First-principles data

Calculations on TlSnCl3 [R3c] with r²SCAN0 yield a calculated widest gap in the density of states around EF of 4.445 eV and a calculated gap between the highest occupied and lowest unoccupied levels of 4.445 eV.
Calculations on Ir incorporated on the vanadium sublattice in shcherbinaite (V2O5) (1 in 8) with HSE06 yield a calculated widest gap in the density of states around EF of 2.247 eV, a calculated gap between the highest occupied and lowest unoccupied levels of 2.247 eV, a cell spin magnetic moment of 2 μ_B and a largest atomic spin magnetic moment of 0.824 μ_B. As measured, undoped V2O5 (orthorhombic, Pmmn) has a band gap of 2.24 eV (semiconducting state, below transition temperature).
Calculations on Se incorporated on the Cl sublattice in a sheet of Li2HfCl6 (lithium hafnium chloride) (1 in 24) with HSE12s yield a calculated widest gap in the density of states around EF of 2.257 eV, a calculated gap between the highest occupied and lowest unoccupied levels of 1.672 eV, a cell spin magnetic moment of 1 μ_B and a largest atomic spin magnetic moment of 0.632 μ_B.
With HSE06, we obtain for Cr incorporated on the Si sublattice in Ag4SiO4 [P4_2/n] (1 in 4) a calculated widest gap in the density of states around EF of 1.835 eV, a calculated gap between the highest occupied and lowest unoccupied levels of 1.835 eV, a cell spin magnetic moment of 2 μ_B and a largest atomic spin magnetic moment of 1.638 μ_B.
With HSE06, we obtain for Zn incorporated on the In sublattice (next to 4 As) in In3Ga3As5Sb [Pmm2] (1 in 6) a calculated widest gap in the density of states around EF of 0.549 eV and a calculated gap between the highest occupied and lowest unoccupied levels of 0.000 eV.
Calculations on NaYP2O7 [P21] with HSE06 yield a calculated widest gap in the density of states around EF of 7.157 eV and a calculated gap between the highest occupied and lowest unoccupied levels of 7.157 eV.
With GGA-PBEsol, we obtain for Bi incorporated on the vanadium sublattice in zircon-type YVO4 (1 in 6) a calculated widest gap in the density of states around EF of 2.023 eV and a calculated gap between the highest occupied and lowest unoccupied levels of 2.023 eV. As measured, YVO4 (I41/amd) has an optical gap of 3.78 eV (at an unstated temperature, by optical absorption, on a single crystal).
Calculations on CaB2H8 [P4_2/m] with HSE06 yield a calculated widest gap in the density of states around EF of 6.495 eV and a calculated gap between the highest occupied and lowest unoccupied levels of 6.495 eV.
With HSE06, we obtain for P substituting for O in ReOCl4 [I4] (1 in 5) a calculated widest gap in the density of states around EF of 1.809 eV, a calculated gap between the highest occupied and lowest unoccupied levels of 1.809 eV, a cell spin magnetic moment of 4 μ_B and a largest atomic spin magnetic moment of 0.403 μ_B.
With HISS+SOC, we obtain for Bi incorporated on the Sb sublattice in SbPS4 [C222_1] (1 in 8) a calculated widest gap in the density of states around EF of 2.611 eV and a calculated gap between the highest occupied and lowest unoccupied levels of 2.611 eV.
Calculations on N incorporated on the O sublattice (next to 1 Hf, 2 La and 1 Sr) in SrLa2HfO6 (strontium lanthanum hafnium oxide) [R3] (1 in 18) with HSE06 yield a calculated widest gap in the density of states around EF of 2.463 eV, a calculated gap between the highest occupied and lowest unoccupied levels of 2.335 eV, a cell spin magnetic moment of 1 μ_B and a largest atomic spin magnetic moment of 0.736 μ_B.
With HSE03, we obtain for HP3-SiS2 a calculated widest gap in the density of states around EF of 3.997 eV and a calculated gap between the highest occupied and lowest unoccupied levels of 3.997 eV.